DFT-HSE06 gives ordered In0.5Al0.5BP2 [I-42m] a volume of 16.6 Å³ per atom.
MACE-MPA-0 (machine-learned potential) predicts that As2 Ca2 O7 [P-1] has a volume of 15.0 Å³ per atom.
Experimentally, unstrained TaS2 (P63/mmc) has a volume of 19.18 Å³/atom (diffraction). rVV10 predicts that 2H-TaS2 (+2.4% [1-100] uniaxial strain) has a volume of 20.1 Å³ per atom.
PET-OMAD-S+D3(BJ) (machine-learned potential) gives ScZnGaO4 [R3m] a volume of 11.1 Å³ per atom.
PET-OMat-S (machine-learned potential) gives Cu1 Ga2 Ni1 Pd4 [P4/mmm] a volume of 14.0 Å³ per atom.
DFT-PBEsol gives Co5 Fe7 Ni1 Pt1 [P4mm] (at a pressure of 20 GPa) a volume of 10.5 Å³ per atom.
PET-MAD-S 1.6+D3(BJ) (machine-learned potential) gives Ca6 Li1 N3 Na2 Se3 [C2/m] ((100)-plane biaxial strain: +1.5%) a volume of 19.8 Å³ per atom.
DFT-PBEsol predicts that Ag2 F3 [P4/mmm] has a volume of 17.4 Å³ per atom.
PET-OMat-S (machine-learned potential) predicts that As4 Te1 Y5 [Immm] has a volume of 25.7 Å³ per atom.
DFT-r2SCAN predicts that O2 S1 Yb2 [P-3m1] has a volume of 15.3 Å³ per atom.
PBEsol+D3(BJ) predicts that Ga3 P4 Sb1 [P3m1] has a volume of 22.1 Å³ per atom.
Experiment gives unstrained Ta2C (P-3m1) a volume of 13.77 Å³/atom (293 K, diffraction). DFT-r2SCAN predicts that alpha-Ta2C [P-3m1] (+3% biaxial strain in the (11-20) plane) has a volume of 14.4 Å³ per atom.
rVV10 predicts that C14H12N2S4 [P-1] (at a pressure of 2 GPa) has a volume of 10.1 Å³ per atom.
DFT-PBEsol predicts that Mn2 Pt3 [I4/mmm] (remark: not the ground state) has a volume of 14.4 Å³ per atom.
DFT-r2SCAN gives Pb1 Te5 Zn4 [R-3m] a volume of 25.5 Å³ per atom.
PET-OMat-S (machine-learned potential) predicts that ordered CsPbI0.75Cl2.25 [Pm] has a volume of 39.2 Å³ per atom.
DFT-PBEsol predicts that ordered Sn2.5Si0.5C2 [Cm] has a volume of 16.9 Å³ per atom.
DFT-r2SCAN predicts that Ca3 Hf1 Mo1 O7 [I4mm] has a volume of 13.2 Å³ per atom.
DFT-PBEsol predicts that Ba1 Rh2 Sn1 [P6_3/mmc] ((10-10)-plane biaxial strain: -2%) has a volume of 23.9 Å³ per atom.
As measured, O3 Sn1 Sr1 (Pnma) at ambient pressure has a volume of 13.13 Å³/atom (diffraction). rigid-ion Morse (force field) predicts that O3 Sn1 Sr1 [Imma] (at a pressure of 7.5 GPa) has a volume of 12.8 Å³ per atom.
PBE+U predicts that BaMn3O6 [C2/m] has a volume of 12.3 Å³ per atom.
rVV10 predicts that Fe7 Pt1 [Pmmm] has a volume of 12.5 Å³ per atom.
r2SCAN+D3(BJ) predicts that C16H4F6P2Se2 [P-1] (at 3 GPa) (remark: doubtful: the cell isn't fully relaxed) has a volume of 11.0 Å³ per atom.
DFT-r2SCAN predicts that ordered Pb3MgTe0.5S0.5Se3 [I4mm] has a volume of 28.0 Å³ per atom.
PET-OMAD-S (machine-learned potential) gives scheelite-type BaWO4 [I4_1/a] (-1.2% [001] uniaxial strain) a volume of 16.5 Å³ per atom.
DFT-HSE06 predicts that ordered Cs0.5K0.5IO3 [Pm] ((001)-plane biaxial strain: -0.75%) has a volume of 19.4 Å³ per atom.
DFT-PBEsol gives As1 S1 Y1 [Pnma] a volume of 20.0 Å³ per atom.
DFT-HSE06 predicts that Cr5 Nb6 Ni1 [Immm] has a volume of 14.5 Å³ per atom.
DFT-PBEsol predicts that Cu1 Ti1 Zr1 [Cmmm] has a volume of 16.8 Å³ per atom.
DFT-PBEsol gives Ba1 Ni1 Sn2 [Cmcm] a volume of 25.3 Å³ per atom.
HSE06+D3 predicts that C4H10N4S2 [P21/c] has a volume of 9.9 Å³ per atom.
DFT-PBEsol predicts that Ag1 Au3 La4 [Pmm2] has a volume of 26.8 Å³ per atom.